First-principles data

Compound & Space group & Functional & Volume [Å³ per atom] & expt. \\
\hline
Sn$_3$Pd$_4$Sr$_2$ & P$\bar{6}$2m & DFT-r2SCAN & 22.9 & - \\
RaCu2O2 & I41/amd & DFT-r2SCAN & 17.5 & - \\
Mo$_2$Zr$_2$C$_3$ & R$\bar{3}$m & DFT-r2SCAN & 12.7 & - \\
Zr2Be2Hg & P4/mbm & DFT-r2SCAN & 16.3 & - \\
Y$_2$SiTe & R$\bar{3}$m & DFT-r2SCAN & 27.6 & - \\
Ta$_{25}$Ba$_4$O$_{40}$ & P2/m & DFT-r2SCAN & 12.9 & - \\
Sn$_2$FeLa$_6$ & Fm$\bar{3}$m & DFT-r2SCAN & 30.9 & - \\
PrNaTe$_2$ & Fd$\bar{3}$m & r2SCAN+rVV10 & 33.3 & volume 33.19 Å³/atom (diffraction) \\
Ga$_3$ZnY$_4$ & Imm2 & DFT-r2SCAN & 23.8 & - \\
TlInS2-III & P63/mmc & r2SCAN+rVV10 & 23.7 & volume 23.43 Å³/atom (diffraction) \\
Ni$_2$CaGe$_2$ & I4/mmm & DFT-PBEsol & 16.1 & - \\
nickel metavanadate & C2/c & r2SCAN+U & 13.1 & NiV2O6 (P-1): volume 10.88 Å³/atom (diffraction) \\